DFT results

DFT (PBE) run on BaIn4Si3 (P4/mmm), +0.8% uniaxial strain along [100] finished: density of states within about 0.2 eV of the Fermi energy = 0.472 states/eV per atom, strain energy = 0.093 meV atom⁻¹, σ_uniaxial (tensile > 0) = 0.130 GPa
MACE-MPA-0 (machine-learned potential) run on AlScSi₂O₇ (C2, #5) (remark: without LO-TO splitting) finished: ω_max(Γ) = 1053 cm-1
DFT (PBEsol) run on LiTiV₂O₆ (Cm, #8) finished: calculated band gap = 0.0 eV
PBE+D3(BJ) run on t-Se, +3% [112̄0] uniaxial strain, lateral dimensions fixed finished: mean nearest-neighbour (NN) spacing = 2.437 angstrom, shortest center-to-vertex distance in the Se coordination polyhedron = 2.437 angstrom, first-shell Se bond distance (max.) = 2.443 angstrom
SevenNet-0 (machine-learned potential) run on Ge7Si (P3m1) finished: volume per atom = 23 Å³ per atom
DFT-LDA run on Bi₂Te₃, ultrathin sheet finished: minimum optical phonon frequency ω_min at the Γ point (imaginary modes negative) = 41.31 cm-1
DFT (PBEsol) run on GaIn6P7 (R3m), -0.8% biaxial strain in the (0001) plane finished: length of lattice vector a = 4.081 angstrom, c = 70.93 angstrom, density ρ = 4.749 g/cm³, mean nearest-neighbour (NN) spacing = 2.492 angstrom, shortest center-to-vertex distance in the In coordination polyhedron = 2.518 angstrom, first-shell In bond distance (max.) = 2.550 angstrom
DFT (r2SCAN) run on NiPdIn₂ (C2/m, #12) finished: density of states within about 0.4 eV of the Fermi energy = 0.425 states/eV per atom
CHGNet 0.3.0 (machine-learned potential) run on ZrTi2MoN4 (R3m) finished: volume per atom = 10 Å³ per atom
PBE+D3(BJ) run on Sn₃PtS₆Se₂ (Cm, #8), P = 3 GPa finished: volume per atom = 20 Å³ per atom
SevenNet-l3i5 (machine-learned potential) run on Ti₃Mo₃Al₂C₄ (P3̄m1, #164) finished: G_H = 79.26 GPa, aggregate Young's modulus Y (VRH) = 207.6 GPa, elastic constant C11 = 280.3 GPa, elastic constant C12 = 114.5 GPa, elastic constant C13 = 138.0 GPa, elastic constant C33 = 301.5 GPa
hybrid DFT (HSE06) run on HfSSe (P2₁/m, #11), [001] axis strained uniaxially by +1.6% finished: calculated lowest direct bandgap = 1.472 eV
Stillinger-Weber (force field) run on ordered W₀.₅Mo₀.₅Te₂, ultrathin sheet, -0.8% in-plane biaxial strain finished: minimum optical phonon frequency ω_min at the Γ point (imaginary modes negative) = 87.98 cm-1
DFT (PBE) run on SnGe (Pm), +3.38% shear strain between [010] and [001] finished: calculated band gap = 0.0 eV
optB88-vdW run on Hf₃Al₃C₅ (P6₃/mmc, #194) finished: density of states within about 0.4 eV of the Fermi energy = 0.082 states/eV per atom
DFT (PBE) run on ErNi2Sb2 (P4/nmm) finished: volume per atom = 19 Å³ per atom
DFT (PBE) run on LiFeC₂O₆ (R32, #155) finished: length of lattice vector a = 4.633 angstrom, c = 16.24 angstrom, density ρ = 3.017 g/cm³, mean nearest-neighbour (NN) spacing = 1.469 angstrom, shortest center-to-vertex distance in the C coordination polyhedron = 1.296 angstrom, first-shell C bond distance (max.) = 1.296 angstrom
rigid-ion Morse (force field) run on SrCaZr2O6 (P4/mmm) finished: volume per atom = 14 Å³ per atom
DFT (r2SCAN) run on delta-NbN finished: volume per atom = 11 Å³ per atom [experimental value: volume = 10.57 Å³/atom (diffraction)]
Stillinger-Weber (force field) run on CdHg₂Te₃ (Cm, #8) finished: volume per atom = 34 Å³ per atom
DFT (PBE) run on Fe2Co3Ni3 (Pmmm), +3% biaxial strain in the (001) plane finished: density of states within about 0.2 eV of the Fermi energy = 0.827 states/eV per atom, spin polarisation of the electronic states near the Fermi level = -56.98 %, maximum local spin moment = 2.691 μ_B
PBE+D3(BJ) run on AlIn2GaO6 (R3) finished: volume per atom = 11 Å³ per atom
DFT (PBEsol) run on Mg₂C (Fm3̄m, #225), -3.6% [001] uniaxial strain, lateral dimensions fixed finished: mean nearest-neighbour (NN) spacing = 2.321 angstrom, shortest center-to-vertex distance in the C coordination polyhedron = 2.321 angstrom, first-shell C bond distance (max.) = 2.321 angstrom
DFT-LDA run on CsIn₄Se₃ (P4/mmm, #123) finished: density ρ = 5.432 g/cm³, mean nearest-neighbour (NN) spacing = 3.005 angstrom, length of lattice vector a = 5.281 angstrom, c = 9.089 angstrom, mean distance between the indium site and the 8 closest atoms = 3.241 angstrom
DFT (PBE) run on LuScSi₂O₇ (C2, #5) finished: calculated lowest direct bandgap = 4.837 eV
PBE+D3 run on AgCuAl₂S₄ (I4̄, #82) finished: harmonic mean of the directional hole effective masses = 0.857 mₑ
GW (G₀W₀@PBE) run on YAl₃O₆ (R3, #146), [0001] axis strained uniaxially by -3.6% finished: calculated band gap = 7.1 eV
PET-OMat-S (machine-learned potential) run on CoAl₃ (P4/mmm, #123) finished: formation enthalpy = -0.3 eV/atom [experimental value: CoAl3 (phase not stated): formation enthalpy = -36.4 kcal/mol, or -0.395 eV/atom (298 K)]
SevenNet-l3i5 (machine-learned potential) run on Ba₂ZrNbO₆ (P4/mmm, #123) finished: compression modulus = 150 GPa
r2SCAN+D3(BJ) run on ordered Cd₀.₂₅Zn₀.₇₅S₀.₅Se₀.₅ (R3m, #160) finished: harmonic mean of the directional hole effective masses = 0.332 mₑ
DFT (PBE) run on Sc₂GaAl₃N₆ (Cm, #8) finished: volume per atom = 10 Å³ per atom
rev-vdW-DF2 run on SnO (Cmce, #64) finished: length of lattice vector a = 4.600 angstrom, lattice parameter b = 5.156 angstrom, c = 12.13 angstrom, density ρ = 6.222 g/cm³, mean nearest-neighbour (NN) spacing = 2.162 angstrom, d_min(Sn–any atom) = 2.162 angstrom [experimental value: SnO (tetragonal, P4/nmm): density = 6.446 g/cm³]